DFT results

hexagonal TiWTaC (P-6m2, #187) / PBEsol / N(E) within ~0.2 eV of EF: 0.771 states/eV per atom
φ-AgIn2 / AM05 / mean atomic volume: 22 Å^3/atom; vs measured: volume 22.17 Å³/atom (diffraction)
tetragonal NiCu (P4/mmm, #123), using the IrCu cell parameters / PBEsol / nearest-neighbor distance averaged over all atoms: 2.618 Å / avg. NN distance at the Ni site (12 neighbors): 2.631 Å
Ta2HfC3 (I4/mmm) / PBE / mean atomic volume: 12 Å^3/atom
A15 Nb3Os / r2SCAN / electron-phonon coupling strength λ: 0.522 / electronic MFP λe (T = 300 K): 4.852 nm
OsO2 (P42/mnm), at 7.5 GPa / PBEsol / bulk modulus B0: 349 GPa
orthorhombic Ru3OsAl8 (Immm, #71) / PBEsol / N(E) within ~0.4 eV of EF: 0.146 states/eV per atom / Voigt–Reuss–Hill shear modulus: 134.7 GPa / Young's modulus E in the Hill approximation: 325.2 GPa / highest Γ-point phonon frequency of the simulation cell: 453.8 1/cm / excess enthalpy over a mechanical mixture of I4/mmm OsAl2 and I4/mmm RuAl2: -0.410 meV atom⁻¹ / Poisson's ratio (Voigt–Reuss–Hill average): 0.207
rock salt BaS, under biaxial strain of -0.5% in the (001) plane / GW (G0W0@PBE) / calculated band gap Eg: 3.5 eV; vs measured: unstrained BaS (Fm-3m): band gap 3.78 eV
tetragonal Zr2Ni (I4/mcm, #140), +1.2% [100] uniaxial strain / EAM (force field) / strain-induced change in total energy: 0.322 meV atom⁻¹ / uniaxial stress (tension positive): 0.503 GPa
B2PSb (P-4m2) / PET-OMat-S (machine-learned potential) / mean atomic volume: 15 Å^3/atom
zinc blende InP, at a pressure of 2 GPa / r2SCANh / calculated minimum direct band gap: 1.774 eV; vs measured: InP (zincblende, F-43m) at ambient pressure: band gap 1.34 eV (300 K, direct)
chalcopyrite-type LiPN2, at a pressure of 10 GPa / r2SCAN / hole effective mass mh* harmonically averaged over directions: 1.231 m_0